Computed values

Q: What does r²SCAN give for tetragonal Sr2PbTi3O9 [P4/mmm, No. 123] ((001) in-plane biaxial strain of -1%)?
A: The lattice parameter a is 3.882 Å, the lattice parameter c is 11.85 Å, the crystallographic density Dx is 6.228 g/cm3, the average nearest-neighbor distance ⟨dNN⟩ is 2.109 Å, the shortest Ti nearest-neighbour distance is 1.941 Å and the maximum first-shell bond length around titanium is 1.996 Å.

Task: estimate the rev-vdW-DF2 result for monoclinic W2Mo2SeTe7 [Pm, No. 6].
Answer: lattice parameter a 6.070 Å, unit-cell parameter b 3.508 Å, lattice parameter c 14.01 Å, crystallographic density Dx 8.530 g/cm3, average nearest-neighbor distance ⟨dNN⟩ 2.686 Å and β (conventional cell) 90.07 degrees

Task: estimate the GGA-PBEsol result for trigonal FeMoPBi [P3m1, No. 156].
Answer: lattice parameter a 3.305 Å, lattice parameter c 6.843 Å, crystallographic density Dx 10.05 g/cm3, average nearest-neighbor distance ⟨dNN⟩ 2.418 Å, shortest Mo nearest-neighbour distance 2.429 Å and maximum first-shell bond length around molybdenum 2.900 Å

Task: estimate the GGA-PBEsol result for monoclinic NbAs2 [C2/m, No. 12] (-0.5% strain applied along the [100] axis).
Answer: lattice parameter a 9.287 Å, unit-cell parameter b 3.368 Å, lattice parameter c 7.770 Å, crystallographic density Dx 7.605 g/cm3, average nearest-neighbor distance ⟨dNN⟩ 2.592 Å and shortest As nearest-neighbour distance 2.444 Å
Experiment gives NbAs2 (C2/m) a = 9.402, b = 3.395, c = 7.821 Å (powder X-ray diffraction, on the paper's own axes). Experiment gives unstrained NbAs2 (monoclinic, C2/m) a density of 7.41 g/cm³.

Q: What does GGA-PBEsol give for tetragonal Hf3CN2 [I4/mmm, No. 139]?
A: The lattice parameter a is 3.198 Å, the lattice parameter c is 13.64 Å, the crystallographic density Dx is 13.70 g/cm3 and the average nearest-neighbor distance ⟨dNN⟩ is 2.251 Å.

Q: What does r²SCAN give for orthorhombic SnGe [Imm2, No. 44] (-2% strain applied along the [010] axis)?
A: The lattice parameter a is 4.331 Å, the unit-cell parameter b is 4.248 Å, the lattice parameter c is 18.61 Å, the crystallographic density Dx is 5.569 g/cm3, the average nearest-neighbor distance ⟨dNN⟩ is 2.606 Å and the shortest Ge nearest-neighbour distance is 2.542 Å.

Task: estimate the GGA-PBEsol result for trigonal Mg3CdZn2O6 [P3m1, No. 156] (5 GPa).
Answer: lattice parameter a 3.013 Å, lattice parameter c 14.89 Å, crystallographic density Dx 5.842 g/cm3, average nearest-neighbor distance ⟨dNN⟩ 2.115 Å, shortest Cd nearest-neighbour distance 2.295 Å and maximum first-shell bond length around cadmium 2.299 Å

Task: estimate the GGA-PBE result for tetragonal Bi [P4/nmm, No. 129] (1.5 GPa).
Answer: lattice parameter a 4.569 Å, lattice parameter c 3.258 Å, crystallographic density Dx 10.21 g/cm3, average nearest-neighbor distance ⟨dNN⟩ 3.249 Å, maximum first-shell bond length around bismuth 3.258 Å and ΔV/V -3.517 %
When Bi (R-3m) at ambient pressure is measured, the density is 9.78 g/cm³ (printed as specific gravity).

Task: estimate the GGA-PBE result for Cd4Hg2STe5 [P3m1] (+2% uniaxial strain along [0001]).
Answer: lattice parameter a 4.592 Å, lattice parameter c 23.04 Å, crystallographic density Dx 6.003 g/cm3, average nearest-neighbor distance ⟨dNN⟩ 2.802 Å, shortest Cd nearest-neighbour distance 2.580 Å and maximum first-shell bond length around cadmium 2.879 Å

Task: estimate the GGA-PBEsol result for RuOS [Pmn21] (-1.6% biaxial strain in the (001) plane).
Answer: lattice parameter a 3.266 Å, unit-cell parameter b 5.111 Å, lattice parameter c 4.216 Å, crystallographic density Dx 7.038 g/cm3, average nearest-neighbor distance ⟨dNN⟩ 1.854 Å and shortest Ru nearest-neighbour distance 2.106 Å

Task: estimate the GGA-PBE result for HfZr3O8 [R-3m].
Answer: lattice parameter a 3.611 Å, lattice parameter c 35.38 Å, crystallographic density Dx 7.234 g/cm3 and average nearest-neighbor distance ⟨dNN⟩ 2.205 Å

Task: estimate the GGA-PBEsol result for orthorhombic Cu2CoSnS4 [Fmm2, No. 42].
Answer: lattice parameter a 7.539 Å, unit-cell parameter b 7.568 Å, lattice parameter c 10.49 Å, crystallographic density Dx 4.807 g/cm3, average nearest-neighbor distance ⟨dNN⟩ 2.255 Å and shortest Co nearest-neighbour distance 2.208 Å
When Cu2CoSnS4 (tetragonal, I-42m) is measured, the density is 4.577 g/cm³ (calculated from lattice parameters, X-ray).

Q: What does GGA-PBE give for marcasite-type FeSe2 ((010) in-plane biaxial strain of +1%)?
A: The lattice parameter a is 4.857 Å, the unit-cell parameter b is 5.771 Å, the lattice parameter c is 3.642 Å, the crystallographic density Dx is 6.956 g/cm3, the average nearest-neighbor distance ⟨dNN⟩ is 2.375 Å and the shortest Se nearest-neighbour distance is 2.375 Å.
In experiments on FeSe2 (Pnnm), a = 4.788, b = 5.778, c = 3.582 Å (198 K, diffraction, on the paper's own axes). In experiments on unstrained FeSe2 (ferroselite, Pnnm), the density is 7.134 g/cm³ (298 K, X-ray cell volume).

Task: estimate the GGA-PBEsol result for La2FeCoO6 [P-1] (+4.5% uniaxial strain along [100]).
Answer: lattice parameter a 5.618 Å, unit-cell parameter b 5.396 Å, lattice parameter c 5.416 Å, crystallographic density Dx 7.130 g/cm3, average nearest-neighbor distance ⟨dNN⟩ 2.010 Å and shortest O nearest-neighbour distance 1.890 Å

Q: What does GGA-PBEsol give for CuCrO2 [C2/m] (+1.6% uniaxial strain along [001])?
A: The lattice parameter a is 4.910 Å, the unit-cell parameter b is 2.944 Å, the lattice parameter c is 6.051 Å, the crystallographic density Dx is 5.833 g/cm3, the average nearest-neighbor distance ⟨dNN⟩ is 1.882 Å and the shortest O nearest-neighbour distance is 1.852 Å.

Task: estimate the GGA-PBEsol result for monoclinic Li4Mg [C2/m, No. 12] ((001) in-plane biaxial strain of +1.5%).
Answer: lattice parameter a 14.17 Å, unit-cell parameter b 5.005 Å, lattice parameter c 2.963 Å, crystallographic density Dx 0.840 g/cm3, average nearest-neighbor distance ⟨dNN⟩ 2.888 Å and shortest Li nearest-neighbour distance 2.817 Å

Task: estimate the GGA-PBE result for trigonal Ba2OTe [P3m1, No. 156].
Answer: lattice parameter a 4.707 Å, lattice parameter c 8.427 Å, crystallographic density Dx 4.295 g/cm3, average nearest-neighbor distance ⟨dNN⟩ 2.794 Å, shortest Te nearest-neighbour distance 3.253 Å and maximum first-shell bond length around tellurium 3.334 Å

Task: estimate the r²SCAN result for rhombohedral Sn3Ge3As8 [R-3m, No. 166] (1 GPa).
Answer: lattice parameter a 7.914 Å, lattice parameter c 18.71 Å, crystallographic density Dx 5.760 g/cm3, average nearest-neighbor distance ⟨dNN⟩ 2.554 Å, shortest Ge nearest-neighbour distance 2.465 Å and maximum first-shell bond length around germanium 2.619 Å

Task: estimate the GGA-PBEsol result for 8H-SiC [P63mc, No. 186] (initial space group P63mc, form 1).
Answer: lattice parameter a 3.081 Å, lattice parameter c 20.15 Å, crystallographic density Dx 3.216 g/cm3, average nearest-neighbor distance ⟨dNN⟩ 1.887 Å and minimum pair distance r_min around Si sites 1.886 Å
In experiments on it, a = 3.078, c = 20.108 Å (8H). In experiments on SiC (α, P63mc), the density is 3.2 g/cm³ (ceramic, sintered).

Task: estimate the GGA-PBEsol result for trigonal RuCu9Al2 [P-3m1, No. 164] (2.5 GPa).
Answer: lattice parameter a 4.062 Å, lattice parameter c 9.940 Å, crystallographic density Dx 8.497 g/cm3 and average nearest-neighbor distance ⟨dNN⟩ 2.458 Å

Task: estimate the GGA-PBEsol result for Nb2CN [P-3m1] (-1% biaxial strain in the (0001) plane).
Answer: lattice parameter a 2.983 Å, lattice parameter c 5.461 Å, crystallographic density Dx 8.359 g/cm3, average nearest-neighbor distance ⟨dNN⟩ 2.190 Å, shortest N nearest-neighbour distance 2.214 Å and maximum first-shell bond length around nitrogen 2.214 Å

Q: What does DFT-LDA give for monoclinic HfNbV2O8 [P2/m, No. 10]?
A: The lattice parameter a is 4.611 Å, the unit-cell parameter b is 3.010 Å, the lattice parameter c is 9.234 Å, the crystallographic density Dx is 6.494 g/cm3, the average nearest-neighbor distance ⟨dNN⟩ is 1.943 Å and the β (conventional cell) is 90.29 degrees.

Task: estimate the GGA-PBE result for tetragonal Cu2InAlS4 [I-4, No. 82].
Answer: lattice parameter a 5.454 Å, lattice parameter c 10.90 Å, crystallographic density Dx 4.069 g/cm3, average nearest-neighbor distance ⟨dNN⟩ 2.327 Å, shortest Cu nearest-neighbour distance 2.323 Å and maximum first-shell bond length around copper 2.341 Å

Task: estimate the PBE+D3(BJ) result for VSn3S8 [P2/m] (+1.5% uniaxial strain along [100]).
Answer: lattice parameter a 6.397 Å, unit-cell parameter b 3.559 Å, lattice parameter c 11.15 Å, crystallographic density Dx 4.341 g/cm3, average nearest-neighbor distance ⟨dNN⟩ 2.493 Å and shortest S nearest-neighbour distance 2.374 Å